* orthorhombic La3Re5Si7 in Pmm2: DFT (r2SCAN) V/N 18.5 Å^3/atom
* TiSnSb in Fddd: DFT (PBE) V/N 22.1 Å^3/atom [experimental value: volume 21.56 Å³/atom (diffraction)]
* As2O3 in Fdd2, gap: HSE06, wavelength: 589, thickness: 500: r2SCAN+D4 with independent particles and HSE06's gap, at 589 nm refractive index n at 589 nm (below the direct band gap) 1.86, birefringence Δn at 589 nm for a photon energy below the direct gap 0.117
* rhombohedral Eu2Ir5P2 in R-3m: DFT (r2SCAN) theoretical density 14.39 g cm⁻³, ΔE vs. competing phases 79 meV/atom, cohesive energy per atom 5.93 eV/atom, DOS at E_F 0.86 per eV per atom
* orthorhombic Mn2NiO4 in Fdd2: r2SCAN+U calculated minimum vertical gap between the valence and conduction bands 1.57 eV
* CaNb3O6 in P-62m: DFT (r2SCAN) theoretical density 5.18 g cm⁻³, ΔE vs. competing phases 25 meV/atom, cohesive energy per atom 6.71 eV/atom, DOS at E_F 0.18 per eV per atom
* orthorhombic Al5Li2Ti3 in Pmma: DFT (r2SCAN) formation energy from the elements -0.34 eV/atom
* rhombohedral B2BaO6Zr in R-3m, start: r²SCAN: GW (G₀W₀@r2SCAN) calculated band gap E_g 6.68 eV
* orthorhombic TeZn in Cmcm: r2SCAN+rVV10 formation energy from the elements -0.26 eV/atom [experimental value: TeZn (F-43m): formation enthalpy -28.5 kcal/mol (298 K)]
* monoclinic Cl3Ti in Cc: r2SCAN+U+rVV10 V/N 23.3 Å^3/atom [experimental value: Cl3Ti (R-3): volume 24.04 Å³/atom (diffraction)]
* tetragonal Cl5Cs2V in P4/mmm: r2SCAN+U theoretical density 3.03 g cm⁻³, ΔE vs. competing phases 8 meV/atom
* PbLuCuTe3 in Cmcm: r2SCAN+rVV10 V/N 27.9 Å^3/atom
* K2As in Immm: hybrid DFT (HSE06) calculated band gap E_g 0.19 eV
* IrTeI in P3m1: hybrid DFT (HSE06) calculated band gap E_g 1.40 eV
* orthorhombic BaMnSb2 in Imm2: r2SCAN+rVV10 maximum altermagnetic spin splitting 0.12 eV, mean altermagnetic spin-splitting energy ⟨ΔE⟩ 0.007 eV, altermagnetic (AM) stabilisation energy ΔE = min(E_non-AM) − min(E_AM) 0.3 meV per magnetic atom
* cubic AsDy in Fm-3m: DFT (PBE) theoretical density 8.01 g cm⁻³, ΔE vs. competing phases -370 meV/atom, DOS at E_F 0.11 per eV per atom
* orthorhombic AlF4Rb in Cmcm: r2SCAN+rVV10 calculated band gap E_g 7.25 eV
* hexagonal IrNi in P63/mmc: DFT (r2SCAN) V/N 12.7 Å^3/atom
* hexagonal Nb3O6Sc in P63/mcm: DFT (r2SCAN) theoretical density 5.87 g cm⁻³, ΔE vs. competing phases -47 meV/atom, cohesive energy per atom 6.99 eV/atom
* triclinic Cl4NaY in P-1: hybrid DFT (HSE06) calculated band gap E_g 5.82 eV
* cinnabar-type HgTe: rVV10 theoretical density 8.31 g cm⁻³ [experimental value: HgTe (F-43m): density 8.17 g/cm³]
* monoclinic BLa2O6Sb in Pm: DFT (PBE) V/N 14.6 Å^3/atom
* CuFeSeS in C222: DFT (r2SCAN) V/N 20.5 Å^3/atom
* LiAlF4 in F-43m: hybrid DFT (HSE06) calculated minimum vertical gap between the valence and conduction bands 9.26 eV, theoretical density 1.35 g cm⁻³, ΔE vs. competing phases 61 meV/atom